Simulation summary

Task: estimate the a Pourbaix diagram (r2SCAN, with tabulated energies of ions and oxides) result for Hf4Ni3Rh (Pmm2) (pH: 1).
Answer: driving force to decompose in water at pH 1 and 0.5 V 4.22 eV per atom, share of its atoms other than O and H that dissolve or leave as gas at pH 1 and 0.5 V 38 % and volume of the solids with oxygen that it turns into at pH 1 and 0.5 V, over its own 1.1

Task: estimate the a Pourbaix diagram (r2SCAN, with tabulated energies of ions and oxides) result for Li2IrGa (F-43m) (pH: 1).
Answer: driving force to decompose in water at pH 1 and 0.5 V 2.30 eV per atom, share of its atoms other than O and H that dissolve or leave as gas at pH 1 and 0.5 V 75 % and volume of the solids with oxygen that it turns into at pH 1 and 0.5 V, over its own 0.0